Formula  Space group  Method  Remark  Result  experiment
Ga2MoO6  P-31m  r²SCAN+rVV10  -  density 6.18 g/cm³; cohesive energy 5.30 eV/atom  -
Ce2SnS5  Pbam  DFT (r2SCAN)  the magnetic order is undecided  largest atomic moment 0.90 μB; magnetisation 0.12 T; size of the spin polarisation at Fermi level 81 %; lead of parallel spins over the best other order 2 meV per magnetic atom  ordered moment = 1.15 μB (for Ce, in the basal plane, 1.8 K, SQUID magnetometry)
CuScTe2  I-42d  r²SCAN+D4  -  net magnetic moment 0.0 μB per atom  -
Sr2MgGe2O7  P-42_1m  DFT (PBEsol)  -  formation energy -2.5 eV per atom  -